Within HSE06 hybrid DFT, monoclinic Ca2BeN2 [No. 12] is found to have a calculated minimum vertical gap between the valence and conduction bands of 2.27 eV.
calcium-ferrite-type CaGa2O4 [Pnma] was studied in HSE06 hybrid DFT, where its calculated minimum vertical gap between the valence and conduction bands equals 5.22 eV.
Within HSE06 hybrid DFT, orthorhombic Na2CdS2 [No. 72] is found to have a calculated minimum vertical gap between the valence and conduction bands of 2.74 eV and a calculated Eg^SOC of 2.73 eV.
AgZnGaSe3 [Cm] was studied in HSE06 hybrid DFT, where its calculated minimum vertical gap between the valence and conduction bands equals 1.10 eV, its calculated Eg^SOC equals 1.05 eV, its mass per unit volume equals 5.42 g/cm^3 and its ΔE vs. competing phases equals 21 meV atom⁻¹.
CuIn2Se3I [Cm] was studied in HSE06 hybrid DFT, where its calculated minimum vertical gap between the valence and conduction bands equals 1.25 eV and its calculated Eg^SOC equals 1.18 eV.
hexagonal Ga4TeSe3 [No. 186] was studied in HSE06 hybrid DFT, where its calculated minimum vertical gap between the valence and conduction bands equals 1.44 eV.
Within r2SCAN meta-GGA, HfGeTe3 [Pnma] is found to have a calculated minimum vertical gap between the valence and conduction bands of 0.34 eV.
Sc2GeTe4 [C2/m] was studied in HSE06 hybrid DFT, where its calculated minimum vertical gap between the valence and conduction bands equals 1.29 eV.
Within HSE06 hybrid DFT, monoclinic Na2ZnO2 [No. 14] is found to have a calculated minimum vertical gap between the valence and conduction bands of 3.12 eV.
Within HSE06 hybrid DFT, tetragonal DyVO4 [No. 141] (remark: 4f levels left out) is found to have a calculated minimum vertical gap between the valence and conduction bands of 4.49 eV. Experimentally, it has a band gap of 3.72 eV (powder, diffuse reflectance).
CuCd2GaTe4 [I-4] was studied in HSE06 hybrid DFT, where its calculated minimum vertical gap between the valence and conduction bands equals 1.32 eV.
Within HSE06 hybrid DFT, monoclinic Ba2Cu2ZrS5 [No. 12] is found to have a calculated minimum vertical gap between the valence and conduction bands of 1.30 eV, a mass per unit volume of 4.83 g/cm^3 and a ΔE vs. competing phases of -35 meV atom⁻¹.